Simulation summary

- Nb2S2SeTe (P3m1), P3m1 order with 23% unlike pairs: DFT (PBEsol) (remark: doubtful) D(E) averaged from about 0.4 eV below to about 0.4 eV above E_F 0.787 states/eV per atom
- tetragonal TaTiO4 (I4_1md): DFT (PBEsol) D(E) averaged from about 0.4 eV below to about 0.4 eV above E_F 0.519 states/eV per atom, spin polarization P close to the Fermi level 35.71 %, max. atomic spin moment m_s 0.508 μ_B
- CsOs2O6 (Fd-3m), -1.5% biaxial strain in the (001) plane: DFT (PBEsol) D(E) averaged from about 0.4 eV below to about 0.4 eV above E_F 0.580 states/eV per atom, E_strain 5.771 meV per atom, average in-plane stress (σ_xx + σ_yy)/2 (tensile > 0) -4.177 GPa
- monoclinic Ni3PtGe2Si2 (Pm): DFT (PBEsol) D(E) averaged from about 0.4 eV below to about 0.4 eV above E_F 0.302 states/eV per atom
- rhombohedral Ru11Mo (R32): PBEsol+SOC D(E) averaged from about 0.4 eV below to about 0.4 eV above E_F 0.897 states/eV per atom
- orthorhombic Ti3HfN2 (Pmn2_1), under biaxial strain of +2.4% in the (001) plane, other dimensions fixed: WC D(E) averaged from about 0.4 eV below to about 0.4 eV above E_F 0.551 states/eV per atom
- orthorhombic Ti3CN2 (Cmmm): r2SCAN meta-GGA D(E) averaged from about 0.4 eV below to about 0.4 eV above E_F 0.341 states/eV per atom
- monoclinic MoReSe4 (P2_1/m): DFT-LDA D(E) averaged from about 0.4 eV below to about 0.4 eV above E_F 0.340 states/eV per atom
- orthorhombic Au2FeMn (Pmmm), lattice parameters set to MnFePt2 values: DFT (PBEsol) D(E) averaged from about 0.4 eV below to about 0.4 eV above E_F 1.073 states/eV per atom, max. atomic spin moment m_s 3.467 μ_B
- tetragonal W2GeSi3 (I4_1md), +1% axial strain in the [001] direction: r2SCAN meta-GGA D(E) averaged from about 0.4 eV below to about 0.4 eV above E_F 0.131 states/eV per atom, E_strain 2.070 meV per atom, σ (uniaxial, tension positive) 4.742 GPa
- AlTa4C3 MAX phase, ε_biax = -1.2% in the (0001) plane: DFT (PBE) D(E) averaged from about 0.4 eV below to about 0.4 eV above E_F 0.301 states/eV per atom
- orthorhombic Al12Ti2NbTa (Pmmm): DFT (PBEsol) D(E) averaged from about 0.4 eV below to about 0.4 eV above E_F 0.307 states/eV per atom
- W2GeSiO8 (Pmmm), +6.75% shear strain between [001] and [100]: PW91 D(E) averaged from about 0.4 eV below to about 0.4 eV above E_F 0.332 states/eV per atom
- trigonal TiZrHfN3 (P3m1), under biaxial strain of +1.6% in the (0001) plane, other dimensions fixed: DFT-LDA D(E) averaged from about 0.4 eV below to about 0.4 eV above E_F 0.349 states/eV per atom, E_strain 10.92 meV per atom, average in-plane stress (σ_xx + σ_yy)/2 (tensile > 0) 10.16 GPa
- ZrTa7C8 (P2/m), at 7.5 GPa: rSCAN D(E) averaged from about 0.4 eV below to about 0.4 eV above E_F 0.295 states/eV per atom
- monoclinic Ni8PtRu3 (C2/m): DFT (PBE) D(E) averaged from about 0.4 eV below to about 0.4 eV above E_F 1.741 states/eV per atom
- tetragonal VTiC2 (P4/mmm): r2SCAN meta-GGA D(E) averaged from about 0.4 eV below to about 0.4 eV above E_F 0.412 states/eV per atom
- MnTa2NbO8 (Imm2): optB88-vdW (remark: not the ground state) D(E) averaged from about 0.4 eV below to about 0.4 eV above E_F 0.260 states/eV per atom, spin polarization P close to the Fermi level -43.86 %, max. atomic spin moment m_s 4.169 μ_B
- trigonal Sb3B5N8 (P3m1), lattice parameters set to Al3B5N8 values: DFT (PBEsol) D(E) averaged from about 0.4 eV below to about 0.4 eV above E_F 0.107 states/eV per atom
- CoAg2Al (P3m1), no spin: DFT (PBE) D(E) averaged from about 0.4 eV below to about 0.4 eV above E_F 0.761 states/eV per atom, total energy with respect to the ferromagnetically initialised solution 67.61 meV per Co atom
- monoclinic SnTiZr2S8 (P2/m): DFT-LDA D(E) averaged from about 0.4 eV below to about 0.4 eV above E_F 0.152 states/eV per atom, arithmetic mean of the Voigt and Reuss shear moduli 29.00 GPa, aggregate Young's modulus Y (VRH) 72.07 GPa
- rhombohedral Sn4PdFe6 (R-3m): DFT (PBEsol) D(E) averaged from about 0.4 eV below to about 0.4 eV above E_F 0.716 states/eV per atom, spin polarization P close to the Fermi level -38.00 %, max. atomic spin moment m_s 2.086 μ_B
- orthorhombic IrCo3Si8 (Cmmm), external pressure of 4 GPa: DFT (PBE) D(E) averaged from about 0.4 eV below to about 0.4 eV above E_F 0.336 states/eV per atom
- MoMnB4 (Pmmm): r2SCAN meta-GGA D(E) averaged from about 0.4 eV below to about 0.4 eV above E_F 0.381 states/eV per atom, max. atomic spin moment m_s 2.978 μ_B
- monoclinic Sn3TiSe8 (P2/m), ε_biax = +2.25% in the (100) plane: r2SCAN+D3(BJ) D(E) averaged from about 0.4 eV below to about 0.4 eV above E_F 0.246 states/eV per atom, E_strain 9.266 meV per atom, average in-plane stress (σ_xx + σ_yy)/2 (tensile > 0) 2.426 GPa
- Ta5HfC3Si3 (Cm): PW91 D(E) averaged from about 0.4 eV below to about 0.4 eV above E_F 0.401 states/eV per atom
- Zn2Pd3 (Cmcm), on the lattice of Ti2Pd3: DFT (PBE) D(E) averaged from about 0.4 eV below to about 0.4 eV above E_F 0.412 states/eV per atom
- trigonal MoNbS4 (P-3m1): PBE+D3(BJ) (remark: doubtful) D(E) averaged from about 0.4 eV below to about 0.4 eV above E_F 0.349 states/eV per atom
- NbW2MoS8 (Pmm2), +3% biaxial strain in the (010) plane: DFT (PBE) D(E) averaged from about 0.4 eV below to about 0.4 eV above E_F 0.224 states/eV per atom
- hexagonal Fe6ScGe6 (P6/mmm), +1.5% shear deformation between [1-100] and [11-20]: DFT (PBE) D(E) averaged from about 0.4 eV below to about 0.4 eV above E_F 0.793 states/eV per atom, spin polarization P close to the Fermi level -21.84 %, max. atomic spin moment m_s 1.899 μ_B, E_strain 0.739 meV per atom, shear stress 1.125 GPa; vs measured: unstrained Fe6ScGe6 (P6/mmm): ordered moment 1.52 μB (for Fe, 2 K, powder neutron diffraction)
- hexagonal VSeS (P-6m2), lattice parameters set to WSeS values: optB86b-vdW D(E) averaged from about 0.4 eV below to about 0.4 eV above E_F 0.522 states/eV per atom, spin polarization P close to the Fermi level -11.31 %, max. atomic spin moment m_s 0.785 μ_B
- trigonal ReMo2WS8 (P3m1): r2SCAN meta-GGA D(E) averaged from about 0.4 eV below to about 0.4 eV above E_F 0.209 states/eV per atom, spin polarization P close to the Fermi level 41.95 %, max. atomic spin moment m_s 0.681 μ_B